We ran HSE06 hybrid DFT on Au4Pd3Ta2 [#12] and found that its density of states N(E) averaged over approximately EF ± 0.2 eV is 0.302 states/eV per atom. Experiment gives Pb3O4 (P42/mbc) a volume of 18.20 Å³/atom (293 K, diffraction). When lead(II,IV) oxide [#55] is calculated with r2SCAN meta-GGA, the volume is 17.0 Å^3/atom. We ran PET-OMat-S (machine-learned potential) on Al2Ru2Co [#44] (remark: without LO-TO splitting) and found that its ω_max(Γ) is 373 cm^-1. When Ag2MgBaAs2O8 [#147] is calculated with N12, the elastic stiffness coefficient c33 is 134.7 GPa, the elastic stiffness coefficient c44 is 32.83 GPa, the Poisson's ratio from the Hill-averaged bulk and shear moduli is 0.314, the vL (polycrystal) is 4.932 km/s, the polycrystalline transverse sound velocity is 2.568 km/s and the θD from elastic constants is 360.4 K. When Cr2Ta5 [#166] (biaxial ε∥ = -0.75%, (0001) plane) is calculated with DFT (PBEsol), the volume is 15.7 Å^3/atom. We ran r2SCAN+D3(BJ) on C17H13F3O5S [#2] (under 0.5 GPa) (remark: without LO-TO splitting) and found that its ω_max(Γ) is 3244 cm^-1. When CuCoTi [#129] is calculated with MACE-MPA-0 (machine-learned potential), the wavenumber of the lowest-lying optical phonon at the Brillouin zone centre (negative if imaginary) is 92.44 cm^-1. When WTiNa2N4 [#82] is calculated with DFT (PBEsol), the static εr is 13.4. When Al4CuIr3 [#10] (in the Co3CuAl4 lattice) is calculated with r2SCAN meta-GGA, the density of states N(E) averaged over approximately EF ± 0.2 eV is 0.268 states/eV per atom. When AuKC2N2 (R-3) is measured, the density is 3.45 g/cm³ (298 K). When AuKC2N2 [#166] is calculated with HSE06 hybrid DFT, the ρ is 3.211 g/cm^3 and the nearest-neighbor distance averaged over all atoms is 1.586 Å. When Al2CuRh3 [#156] is calculated with HSE06 hybrid DFT, the volume is 13.5 Å^3/atom. When NbTe [P63/mmc] is calculated with PET-OMat-S (machine-learned potential), the formation energy from the elements is -0.02 eV atom⁻¹.